Computed values

Calculations on spinel ZnCr2Se4 with SCAN yield a unit-cell edge length a of 10.508 Å. Measurements on ZnCr2Se4 (Fd-3m) find a = 10.443 Å (cubic).
Calculations on cubic Nb (space group Im-3m, No. 229) with DFT (LDA) yield a unit-cell edge length a of 3.247 Å. Experiment gives it a = 3.301 Å (bcc, 298 K).
Calculations on tetragonal B4 La1 (space group P4/mbm, No. 127) with revPBE yield a unit-cell edge length a of 7.343 Å and a unit cell dimension c of 4.202 Å. Measurements on it find a = 7.324, c = 4.181 Å.
With HSEsol, we obtain for B20 CoSi (space group P2_13, No. 198) a unit-cell edge length a of 4.333 Å. Experiment gives it a = 4.443 Å (FeSi type (B20)).
Calculations on fangite (Tl3AsS4) with DFT-PBEsol yield a unit-cell edge length a of 8.820 Å, a unit cell dimension b of 10.676 Å and a unit cell dimension c of 9.035 Å. Experiment gives it a = 8.894, b = 10.855, c = 9.079 Å (diffraction, on the paper's own axes).
Calculations on red bronze KMo3O9 with DFT-PBE yield a unit-cell edge length a of 15.515 Å, a unit cell dimension b of 7.696 Å, a unit cell dimension c of 6.475 Å and a β angle of 92.62 deg.
With r2SCAN+D3, we obtain for cryolite (Na3AlF6) a unit-cell edge length a of 5.320 Å, a unit cell dimension b of 5.561 Å, a unit cell dimension c of 9.292 Å and a β angle of 124.51 deg. When Na3AlF6 (P21/c) is measured, a = 5.414 Å (monoclinic alpha phase, 295 K, P21/n setting, diffraction, on the paper's own axes).
With DFT-PBE, we obtain for body-centered cubic Ag3PO4 a unit-cell edge length a of 6.109 Å. When it is measured, a = 6.004 Å (cubic, X-ray diffraction).
Calculations on orthorhombic Bi1 I1 Se1 (space group Pnma, No. 62) with optB86b-vdW yield a unit-cell edge length a of 8.730 Å, a unit cell dimension b of 4.223 Å and a unit cell dimension c of 10.664 Å. As measured, it has a = 8.707, b = 4.22, c = 10.584 Å (on the paper's own axes).
With MS2, we obtain for cubic double perovskite Ba2MgWO6 a unit-cell edge length a of 8.088 Å. In experiments on Ba2MgWO6 (Fm-3m), a = 8.098 Å.
With r2SCANh, we obtain for K2EuSiSe5 (space group P21/c) a unit-cell edge length a of 11.713 Å, a unit cell dimension b of 9.903 Å, a unit cell dimension c of 8.938 Å and a β angle of 91.62 deg.
With r2SCAN0, we obtain for pyrite-type SiP2 (space group Pa-3) a unit-cell edge length a of 5.688 Å. Experiment gives it a = 5.707 Å (298 K, diffraction).
Calculations on L12 ScAl3 (space group Pm-3m, No. 221) with B3LYP yield a unit-cell edge length a of 4.118 Å. In experiments on it, a = 4.1 Å (Cu3Au type).
With r2SCAN+rVV10, we obtain for monoclinic Ba2 Cu3 Na1 S5 (space group C2/m, No. 12) a unit-cell edge length a of 16.427 Å, a unit cell dimension b of 5.488 Å, a unit cell dimension c of 10.344 Å and a β angle of 98.47 deg.
Calculations on Heusler Ni2HfGa with DFT-PBEsol yield a unit-cell edge length a of 6.002 Å. When Ni2HfGa (Fm-3m) is measured, a = 6.045 Å (diffraction).
Calculations on Ta (space group Im-3m) with r2SCAN+rVV10 yield a unit-cell edge length a of 3.295 Å. When Ta (Im-3m) is measured, a = 3.3 Å (bcc, 298 K).